Mg2RuH4 (Cmcm): theory against experiment

### Volume
| source | value | notes |
|---|---|---|
| r²SCAN+rVV10 | 9.87 Å³/atom | calculated |
| r²SCANh | 9.91 Å³/atom | calculated |
| PBE | 10.17 Å³/atom | calculated |
| r2SCAN | 9.97 Å³/atom | calculated |
| measured | 10.00 Å³/atom | diffraction |